crystal; space group; case; theory; remark; result; experiment
ZrSe2; R-3m; on the lattice of ZrS2; HSE06+D3(BJ); -; DOS within ~0.2 eV of E_F 0.053 states/eV per atom; -
rubidium hydrogen sulfide (RbHS); Cmcm; under 4.5 GPa pressure; DFT-PBEsol; -; atomic volume 19 Å^3/atom; -
ZnCdPdSc; F-43m; -; DFT-r2SCAN; -; "D_calc 7.908 g/cc; mean nearest-neighbour (NN) spacing 2.821 Å; lattice parameter along the a axis 6.515 Å; average of the 8 shortest interatomic distances from the Cd site 2.821 Å"; -
NbTiSi4; P-1; -; DFT-HSE06; -; compression modulus 157 GPa; -
Al2PtIr2FeTi2; P-4m2; -; DFT-r2SCAN; -; magnetic moment 0.1 μB per atom; -
Cd3Mg2Te5; I-4m2; -; LDA+SOC; doubtful: it includes the strain energy of another functional's geometry; formation enthalpy -0.5 eV atom⁻¹; -
Ga4P3N; Cm; -; DFT-r2SCAN; -; "longitudinal sound speed in the polycrystalline material 6.328 km s⁻¹; S-wave velocity of the polycrystalline material 3.678 km s⁻¹; Debye characteristic temperature from elastic data 464.9 K"; -
Cd4Br3Cl5; Pm; -; rVV10; -; formation enthalpy -1.2 eV atom⁻¹; -
FeVO3; R3c; -; BEEF-vdW; -; atomic volume 10 Å^3/atom; -
SbBiTeSe2; Cm; -; vdW-DF3-opt2; doubtful; electron effective mass m* 0.15 mₑ; -
Zr2VAl3; R-3m; +2.4% uniaxial strain along [0001], other dimensions held; HSE12s; -; magnetic moment 0.3 μB per atom; -
Sb2Se2Te; R-3m; uniaxially strained by -3% along [11-20], zero transverse strain; r2SCAN+D3(BJ); -; lowest zone-center optical phonon frequency (negative if imaginary) 50.73 1/cm; -
Ba4SbBiO; I4mm; -; PET-OMAD-S (machine-learned potential); -; compression modulus 31 GPa; -
anti-CdI2-type tantalum hemicarbide; -; -; DFT-HSE06; -; atomic volume 14 Å^3/atom; volume = 13.77 Å³/atom (293 K, diffraction)
Zn3BeTe4; P-4m2; -; DFT-r2SCAN; -; "D_calc 5.492 g/cc; mean nearest-neighbour (NN) spacing 2.583 Å; lattice parameter along the a axis 4.237 Å; c 12.05 Å; average of the 4 shortest interatomic distances from the Be site 2.504 Å"; -
AuCuTlRbI4; C2; -0.5% uniaxial strain parallel to [100]; DFT-r2SCAN; -; atomic volume 40 Å^3/atom; -
Al2AsSb; P-4m2; -; DFT (LDA); -; "elastic constant C13 48.28 GPa; elastic constant C33 96.24 GPa; elastic constant C44 44.93 GPa; Poisson's ratio ν_H in the Hill approximation 0.269; theoretical Vickers hardness (H_v, empirical model) 5.315 GPa; longitudinal sound speed in the polycrystalline material 5.193 km s⁻¹"; -
Y6P3TeSe2; C2/m; -; vdW-DF3-opt1; -; calculated energy gap 0.0 eV; -
PbCd3Se2S2; C2; +4.5% shear strain between [001] and [010]; DFT-r2SCAN; without LO-TO splitting; highest phonon wavenumber at q = 0 (without LO–TO splitting) 286 1/cm; -
Hg3MgS3Te; Pmn21; -; r2SCAN+D4; -; atomic volume 27 Å^3/atom; -
ScTlF6; R-3; under 20 GPa pressure; MACE-MPA-0 (machine-learned potential); -; atomic volume 12 Å^3/atom; -
SnZn2Te4; I-4; -; DFT-r2SCAN; -; electron effective mass m* 0.37 mₑ; -
NbRuNiAl; I-4m2; -; SevenNet-l3i5 (machine-learned potential); without LO-TO splitting; highest phonon wavenumber at q = 0 (without LO–TO splitting) 304 1/cm; -
Mg2ZnC3N6; C2/m; -; GLLB-SC; -; electron effective mass m* 1.10 mₑ; -